- trigonal TiMoS₃Se (P3m1), uniaxial [112̄0] strain of +1.5%: vdW-DF-cx atomic volume 18.8 Å³ per atom
- orthorhombic iron monoboride (FeB) (Cmcm): PET-OMat-S (machine-learned potential) atomic volume 8.0 Å³ per atom; vs measured: FeB (Pnma): volume = 8.23 Å³/atom (300 K, diffraction)
- Rb2P5N (Fmmm): r2SCAN+D3(BJ) atomic volume 30.8 Å³ per atom
- orthorhombic Cs₄AgI₃ (Cmmm), at 4 GPa: vdW-DF3-opt1 atomic volume 41.3 Å³ per atom